A two-dimensional structure of yttrium bromide (C2/m) (3 ML) was studied in r2SCAN+rVV10, where its conduction band minimum below the vacuum level equals 3.51 eV.

The (001) surface of SrCaGe (Pnma) (9.2 Å film) was studied in DFT-PBE, where its conduction band minimum below the vacuum level equals 2.40 eV.

Within HSE06@PBE, the (11-20) surface of MgZnO2 (P3m1) (6.6 Å film) is found to have a conduction band minimum below the vacuum level of 3.39 eV.

Within DFT-PBEsol, the (11-20) ordered Ga0.5Al0.5N surface (R3m) (6.3 Å slab) is found to have a conduction band minimum below the vacuum level of 3.78 eV.

The (11-20) surface of AlBN2 (P3m1) (7.1 Å film) was studied in DFT (r2SCAN), where its conduction band minimum below the vacuum level equals 2.23 eV.

the (1 1 0) zircon-type scandium phosphate surface (9.4 Å slab) was studied in DFT-PBE, where its conduction band minimum below the vacuum level equals 3.75 eV.

In the lab, AlAs (F-43m) shows an electron affinity of 3.5 eV (approximate value). the (10-10) wurtzite aluminum arsenide surface (10.5 Å slab) was studied in PBE+D3(BJ), where its conduction band minimum below the vacuum level equals 3.63 eV.

Within DFT-PBEsol, the (0001) InCu3O2 surface (R-3m) (13.0 Å slab) is found to have a conduction band minimum below the vacuum level of 4.13 eV.

the (0 1 0) Ti2N2O surface (Cc) (5.1 Å slab) was studied in DFT-PBEsol, where its conduction band minimum below the vacuum level equals 4.21 eV.

the (11-20) TiSiC2 surface (P3m1) (4.9 Å slab) was studied in DFT-PBE, where its conduction band minimum below the vacuum level equals 3.81 eV.

the (0 0 1) cubic sodium selenoantimonate surface (11.1 Å slab) was studied in DFT-PBE, where its conduction band minimum below the vacuum level equals 4.43 eV.

As measured, BiSeI (Pnma) has an electron affinity of 4.1 eV (film, UPS ionisation energy minus the measured optical gap). The (010) surface of BiSeI (Pnma) (6.3 Å film) was studied in hybrid DFT (HSE06), where its conduction band minimum below the vacuum level equals 4.04 eV.

Within BLYP, the (110) surface of BeSnP2 (I-42d) (5.7 Å film) is found to have a conduction band minimum below the vacuum level of 4.82 eV.

Within DFT (LDA), the (1 0 0) In2AlAs3 surface (I-4m2) (6.4 Å slab) is found to have a conduction band minimum below the vacuum level of 4.88 eV.

Within hybrid DFT (HSE06), a film, in (0001) orientation, of lutetia (≈12 Å thick, O → S substitution at the outermost O sites) is found to have a conduction band minimum below the vacuum level of 4.71 eV.

Within DFT (LDA), the (11-20) Zn2AsBr surface (R3m) (8.1 Å slab) is found to have a conduction band minimum below the vacuum level of 4.33 eV.

Within DFT-PBE, the (1 0 0) SnGeSi surface (Ima2) (H-capped slab of thickness 4.1 Å) is found to have a conduction band minimum below the vacuum level of 3.09 eV.

the (0 0 1) ordered Sc0.5Al0.5N surface (I4_1/amd) (6.3 Å slab) was studied in LAK, where its conduction band minimum below the vacuum level equals 2.12 eV.

Within DFT-PBEsol, a film, in (111) orientation, of strontium fluoride (≈10 Å thick, F → H substitution at the outermost F sites) is found to have a conduction band minimum below the vacuum level of 1.24 eV.

Within revPBE+D3(BJ), the (11-20) ordered Mg0.25Cd0.5Zn0.25S surface (P3m1) (8.0 Å slab) is found to have a conduction band minimum below the vacuum level of 3.72 eV.

Experimentally, ZrO2 (phase not stated) has an electron affinity of 2.5 eV. Within HSE06@PBE, the (1 0 0) zirconium dioxide surface (Pca2_1) (7.9 Å slab) is found to have a conduction band minimum below the vacuum level of 3.01 eV.

The (010) surface of Zn3STe2 (Cm) (18.9 Å film) was studied in HSE06@PBE, where its conduction band minimum below the vacuum level equals 3.71 eV.

the (0 0 1) MgHfTiO5 surface (C2/m) (10.1 Å slab) was studied in DFT (r2SCAN), where its conduction band minimum below the vacuum level equals 3.72 eV.

Within hybrid DFT (HSE06), Si substituting for C in a sheet of C (1.85% Si) (remark: doubtful: the k-mesh, or the interpolation on it, may be too coarse) is found to have a conduction band minimum below the vacuum level of 4.29 eV.

the (1 1 0) chalcopyrite magnesium silicon nitride surface (8.1 Å slab) was studied in DFT-PBEsol, where its conduction band minimum below the vacuum level equals 2.82 eV.

Within DFT-PBE, the (11-20) cadmium metaarsenate surface (P-31m) (9.8 Å slab) is found to have a conduction band minimum below the vacuum level of 5.93 eV.

A two-dimensional structure of In2GaSe2S was studied in DFT-PBE (remark: doubtful), where its conduction band minimum below the vacuum level equals 4.42 eV.

A two-dimensional structure of Mg3Br5Cl was studied in PW91, where its conduction band minimum below the vacuum level equals 2.63 eV.

Within DFT (r2SCAN), a two-dimensional structure of Cu2WP2Cl2 (remark: doubtful) is found to have a conduction band minimum below the vacuum level of 3.67 eV.

Within DFT-PBEsol, the (0001) 4H-germanium surface (H-capped slab of thickness 19.7 Å) is found to have a conduction band minimum below the vacuum level of 4.17 eV.

Within DFT (LDA), the (0 0 1) hafnium oxysulfide surface (P2_13) (11.3 Å slab) is found to have a conduction band minimum below the vacuum level of 3.19 eV.

A two-dimensional structure of ReSSe (P-1) (2 ML) was studied in HSE06@PBE, where its conduction band minimum below the vacuum level equals 3.73 eV.